Relaxed structures from a DFT study of Cr on Ga's site in GaAs (F-43m); neutral

They can include metastable forms, forms that only their symmetry keeps from distorting, and reference structures, such as a clean host or a free molecule. Many lattices were held, and may come from another functional.

A supercell with the defect (32 As, 1 Cr and 31 Ga atoms, net moment 3 μB), relaxed in r2SCAN:
64
Lattice="0 11.3437 0 -11.3437 0 0 0 0 11.3437" pbc="T T T"
Ga -5.672 -0.001 0
Cr 0 0 0
Ga -8.507 2.836 0.004
Ga -5.672 5.671 0
Ga 0 5.671 0
Ga -2.836 8.507 0.005
As -9.929 1.414 1.415
As -4.252 1.416 1.417
As -7.086 4.257 1.42
As -1.417 4.251 1.417
As -9.927 7.092 1.416
As -4.257 7.086 1.42
As -7.092 9.926 1.417
As -1.415 9.929 1.415
Ga -8.507 0.004 2.837
Ga -11.339 2.836 2.836
Ga -5.67 2.835 2.835
Ga -8.509 5.673 2.835
Ga -2.835 5.669 2.835
Ga -5.674 8.508 2.835
Ga -0.005 8.507 2.836
Ga -2.837 11.339 2.837
As -7.086 1.42 4.257
As -1.417 1.416 4.252
As -9.923 4.257 4.257
As -4.254 4.253 4.253
As -7.09 7.089 4.253
As -1.42 7.086 4.257
As -9.927 9.926 4.251
As -4.257 9.923 4.257
Ga -5.672 -0.001 5.672
Ga 0 -0.001 5.672
Ga -8.509 2.835 5.673
Ga -2.835 2.835 5.67
Ga -5.672 5.671 5.672
Ga 0 5.671 5.672
Ga -8.509 8.508 5.67
Ga -2.835 8.508 5.673
As -9.926 1.416 7.092
As -4.257 1.42 7.086
As -7.09 4.253 7.09
As -1.42 4.257 7.086
As -9.923 7.086 7.086
As -4.253 7.089 7.09
As -7.086 9.923 7.086
As -1.417 9.926 7.092
Ga -2.837 0.004 8.507
Ga -5.674 2.834 8.509
Ga -0.004 2.836 8.507
Ga -8.509 5.669 8.509
Ga -2.835 5.673 8.509
Ga -11.339 8.507 8.507
Ga -5.67 8.508 8.509
Ga -8.507 11.339 8.506
As -7.092 1.416 9.927
As -1.414 1.414 9.929
As -9.927 4.251 9.927
As -4.257 4.257 9.923
As -7.086 7.086 9.923
As -1.417 7.092 9.927
As -9.929 9.929 9.928
As -4.251 9.926 9.927
Ga -2.836 2.836 11.339
Ga -8.507 8.507 11.339

A supercell with the defect (108 As, 1 Cr and 107 Ga atoms, net moment 3 μB), relaxed in r2SCAN:
216
Lattice="0 17.0155 0 -17.0155 0 0 0 0 17.0155" pbc="T T T"
Ga -2.815 2.818 0
Ga -5.665 5.666 0.002
Ga -8.51 8.506 0
Ga -2.835 8.508 0
Ga -5.684 11.331 0.002
Ga -0.002 11.347 0.002
Ga -11.349 11.351 0.002
Ga -14.198 14.201 0
Ga -8.507 14.181 0
Ga -2.859 14.156 0.028
Ga -5.668 17.014 0.002
Cr -0.041 16.975 0.041
As -15.594 1.421 1.353
As -9.924 1.419 1.416
As -4.245 1.408 1.421
As -12.749 4.266 1.414
As -7.086 4.251 1.418
As -1.414 4.254 1.414
As -15.597 7.091 1.416
As -9.924 7.091 1.418
As -4.252 7.089 1.418
As -12.765 9.929 1.418
As -7.098 9.918 1.422
As -1.42 9.926 1.42
As -4.278 12.737 1.43
As -15.608 12.771 1.421
As -9.927 12.763 1.418
As -12.761 15.602 1.414
As -7.089 15.596 1.42
As -1.458 15.557 1.458
Ga -14.198 0 2.815
Ga -8.507 0 2.835
Ga -11.345 2.836 2.83
Ga -5.666 2.831 2.833
Ga 0 2.818 2.815
Ga -14.18 5.671 2.83
Ga -8.508 5.669 2.834
Ga -2.834 5.67 2.834
Ga -11.346 8.508 2.834
Ga -5.675 8.502 2.837
Ga 0 8.508 2.835
Ga -14.184 11.349 2.833
Ga -8.513 11.341 2.837
Ga -2.843 11.335 2.843
Ga -11.346 14.181 2.834
Ga -5.681 14.173 2.843
Ga -0.028 14.156 2.859
Ga -2.859 16.988 2.859
As -12.772 1.416 4.242
As -1.421 1.408 4.245
As -15.599 4.244 4.242
As -15.608 15.595 4.245
As -7.088 1.416 4.253
As -9.927 4.252 4.252
As -4.252 4.251 4.252
As -12.764 7.089 4.252
As -7.092 7.085 4.256
As -1.418 7.089 4.252
As -15.599 9.927 4.253
As -9.931 9.923 4.256
As -4.26 9.917 4.26
As -1.43 12.737 4.278
As -12.765 12.764 4.252
As -7.099 12.756 4.26
As -9.927 15.598 4.252
As -4.278 15.586 4.278
Ga -14.182 2.834 5.667
Ga -8.507 2.835 5.668
Ga -2.833 2.831 5.666
Ga -11.344 5.672 5.668
Ga -5.671 5.668 5.671
Ga -0.002 5.666 5.665
Ga -14.181 8.509 5.668
Ga -8.509 8.506 5.672
Ga -2.837 8.502 5.675
Ga -11.348 11.344 5.671
Ga -5.675 11.34 5.675
Ga -0.002 11.331 5.684
Ga -14.184 14.183 5.666
Ga -8.513 14.178 5.675
Ga -2.843 14.173 5.681
Ga -11.349 17.014 5.665
Ga -5.684 17.013 5.684
Ga -0.002 17.014 5.668
As -15.599 1.416 7.087
As -9.927 1.417 7.084
As -4.253 1.416 7.088
As -12.762 4.253 7.084
As -7.09 4.251 7.089
As -1.418 4.251 7.086
As -15.598 7.088 7.084
As -9.927 7.088 7.089
As -4.256 7.085 7.092
As -12.765 9.926 7.089
As -7.093 9.922 7.093
As -1.422 9.918 7.098
As -15.599 12.762 7.088
As -9.931 12.76 7.092
As -4.26 12.756 7.099
As -12.765 15.598 7.086
As -7.098 15.594 7.098
As -1.42 15.596 7.089
Ga -14.179 0.002 8.505
Ga -8.509 0 8.51
Ga -2.835 0 8.507
Ga -17.013 2.837 8.505
Ga -11.341 2.838 8.502
Ga -5.668 2.835 8.507
Ga -14.178 5.674 8.502
Ga -8.506 5.672 8.506
Ga -2.834 5.669 8.508
Ga -11.344 8.509 8.506
Ga -5.672 8.506 8.509
Ga 0 8.506 8.51
Ga -14.181 11.347 8.507
Ga -8.509 11.344 8.509
Ga -2.837 11.341 8.513
Ga -11.346 14.181 8.508
Ga -5.675 14.178 8.513
Ga 0 14.181 8.507
As -12.757 1.421 9.919
As -7.084 1.417 9.927
As -1.416 1.419 9.924
As -15.595 4.258 9.919
As -9.923 4.254 9.923
As -4.252 4.252 9.927
As -12.761 7.092 9.923
As -7.089 7.088 9.927
As -1.418 7.091 9.924
As -15.598 9.931 9.927
As -9.927 9.926 9.927
As -4.256 9.923 9.931
As -12.764 12.764 9.927
As -7.092 12.76 9.931
As -1.418 12.763 9.927
As -15.597 15.6 9.924
As -9.924 15.598 9.924
As -4.252 15.598 9.927
Ga -17.01 0.006 11.343
Ga -11.336 0.005 11.336
Ga -14.173 2.842 11.334
Ga -8.502 2.838 11.341
Ga -2.83 2.836 11.345
Ga -17.01 5.679 11.336
Ga -11.34 5.675 11.34
Ga -5.668 5.672 11.344
Ga -14.178 8.514 11.341
Ga -8.506 8.509 11.344
Ga -2.834 8.508 11.346
Ga -11.344 11.347 11.344
Ga -5.671 11.344 11.348
Ga -0.002 11.351 11.349
Ga -14.18 14.185 11.345
Ga -8.508 14.181 11.346
Ga -2.834 14.181 11.346
Ga -5.665 17.014 11.349
As -1.414 4.266 12.749
As -12.749 15.601 12.749
As -15.588 1.428 12.751
As -9.919 1.421 12.757
As -4.242 1.416 12.772
As -12.757 4.259 12.757
As -7.084 4.253 12.762
As -15.595 7.096 12.757
As -9.923 7.092 12.761
As -4.252 7.089 12.764
As -12.762 9.932 12.762
As -7.089 9.926 12.765
As -1.418 9.929 12.765
As -15.599 12.774 12.772
As -9.927 12.764 12.764
As -4.252 12.764 12.765
As -7.086 15.598 12.765
As -1.414 15.602 12.761
Ga -14.161 0.01 14.161
Ga -8.505 0.002 14.179
Ga -2.815 0 14.198
Ga -11.334 2.842 14.173
Ga -5.667 2.834 14.182
Ga -17.006 2.854 14.161
Ga -14.173 5.681 14.173
Ga -8.502 5.674 14.178
Ga -2.83 5.671 14.18
Ga -17.013 8.51 14.179
Ga -11.341 8.514 14.178
Ga -5.668 8.509 14.181
Ga -14.182 11.348 14.182
Ga -8.507 11.347 14.181
Ga -2.833 11.349 14.184
Ga -11.345 14.185 14.18
Ga -5.666 14.183 14.184
Ga 0 14.201 14.198
As -12.751 1.428 15.588
As -7.087 1.416 15.599
As -1.353 1.421 15.595
As -4.242 4.244 15.599
As -15.588 4.264 15.588
As -9.919 4.258 15.595
As -12.757 7.096 15.595
As -7.084 7.088 15.598
As -1.416 7.091 15.597
As -15.599 9.929 15.599
As -9.927 9.931 15.598
As -4.253 9.927 15.599
As -12.772 12.774 15.599
As -7.088 12.762 15.599
As -1.421 12.771 15.608
As -9.924 15.6 15.597
As -4.245 15.595 15.608
As -15.595 15.662 15.595
Ga -11.343 0.006 17.01
Ga -8.505 2.837 17.013
Ga -14.161 2.854 17.006
Ga -17.01 5.672 17.01
Ga -11.336 5.679 17.01
Ga -14.179 8.51 17.013

A supercell with the defect (32 As, 1 Cr and 31 Ga atoms, net moment 3 μB), relaxed in HSE06 with r2SCAN's correction to the forces for the k-mesh:
64
Lattice="0 11.3332 0 -11.3332 0 0 0 0 11.3332" pbc="T T T"
Ga -5.666 -0.001 0.001
Cr 0 0.001 0
Ga -8.494 2.839 0.001
Ga -0.001 5.667 0.001
Ga -2.838 8.496 0.009
As -9.906 1.427 1.421
As -4.247 1.414 1.417
As -1.416 4.248 1.416
As -7.079 4.254 1.418
As -9.919 7.086 1.416
As -4.256 7.077 1.42
As -7.085 9.917 1.416
As -1.428 9.906 1.428
Ga -8.498 0.002 2.836
Ga -11.331 2.835 2.836
Ga -5.665 2.831 2.832
Ga -8.502 5.669 2.832
Ga -2.834 5.663 2.834
Ga -5.67 8.499 2.834
Ga -0.008 8.496 2.838
Ga -2.838 11.325 2.838
As -1.417 1.415 4.247
As -9.919 9.917 4.247
As -7.079 1.419 4.252
As -4.25 4.249 4.25
As -9.914 4.254 4.252
As -7.085 7.083 4.25
As -1.42 7.077 4.256
As -4.257 9.913 4.257
Ga -5.668 0.001 5.668
Ga -0.001 -0.001 5.666
Ga -8.5 2.833 5.667
Ga -2.832 2.831 5.665
Ga -11.332 5.666 5.668
Ga -5.667 5.666 5.667
Ga -8.502 8.501 5.665
Ga -2.834 8.499 5.67
As -9.916 1.417 7.082
As -4.252 1.419 7.079
As -7.083 4.25 7.083
As -1.418 4.255 7.079
As -9.914 7.081 7.08
As -4.25 7.083 7.085
As -7.079 9.915 7.079
As -1.416 9.917 7.085
Ga -8.494 0 8.494
Ga -2.836 0.002 8.498
Ga -5.667 2.833 8.5
Ga 0 2.839 8.494
Ga -8.5 5.666 8.5
Ga -2.832 5.669 8.502
Ga -11.331 8.497 8.498
Ga -5.665 8.501 8.502
As -7.082 1.417 9.916
As -1.42 1.427 9.906
As -9.916 4.251 9.916
As -4.252 4.254 9.914
As -7.08 7.081 9.914
As -1.416 7.086 9.919
As -9.906 9.914 9.905
As -4.247 9.917 9.919
Ga -2.836 2.835 11.331
Ga -5.668 5.666 11.332
Ga -8.499 8.498 11.331

A supercell with the defect (32 As, 1 Cr and 31 Ga atoms, net moment 3 μB), relaxed in PBEsol with r2SCAN's correction to the forces for the k-mesh:
64
Lattice="0 11.3667 0 -11.3667 0 0 0 0 11.3667" pbc="T T T"
Ga -5.685 0 -0.001
Ga -8.536 2.831 0.013
Ga -5.682 5.685 0.005
Ga 0 5.681 -0.001
Ga -2.83 8.537 0.001
As -9.976 1.39 1.406
As -4.261 1.421 1.419
As -7.104 4.263 1.424
As -1.419 4.259 1.419
As -9.946 7.106 1.419
As -4.256 7.111 1.419
As -7.107 9.948 1.419
As -1.376 9.992 1.376
Ga -8.526 0.004 2.843
Ga -2.831 0 2.831
Ga -11.363 2.84 2.843
Ga -5.682 2.841 2.843
Ga -8.525 5.684 2.843
Ga -2.84 5.684 2.84
Ga -5.683 8.527 2.84
Ga -0.001 8.537 2.83
As -7.101 1.424 4.267
As -1.419 1.421 4.261
As -9.943 4.266 4.267
As -4.261 4.266 4.26
As -7.101 7.106 4.26
As -1.419 7.111 4.256
As -9.946 9.948 4.261
As -4.256 9.947 4.256
Ga 0 0 5.685
Ga -8.529 2.838 5.69
Ga -2.844 2.841 5.683
Ga -5.684 5.682 5.684
Ga -0.005 5.685 5.682
Ga -8.525 8.523 5.682
Ga -2.84 8.527 5.682
Ga -5.682 11.361 5.682
As -9.949 1.417 7.113
As -4.267 1.424 7.101
As -7.105 4.262 7.105
As -1.424 4.263 7.104
As -9.943 7.1 7.101
As -4.26 7.106 7.101
As -7.103 9.943 7.103
As -1.419 9.948 7.107
Ga -2.843 0.003 8.526
Ga -5.69 2.838 8.529
Ga -0.013 2.831 8.535
Ga -8.529 5.676 8.529
Ga -2.843 5.684 8.526
Ga -11.363 8.524 8.527
Ga -5.682 8.523 8.525
Ga -8.535 11.354 8.535
As -7.113 1.417 9.949
As -9.949 4.254 9.949
As -4.267 4.265 9.943
As -7.101 7.1 9.943
As -1.419 7.106 9.946
As -4.261 9.948 9.946
As -1.406 1.39 9.976
As -9.976 9.962 9.975
Cr -11.353 0.014 11.353
Ga -2.843 2.84 11.363
Ga -8.527 8.524 11.363
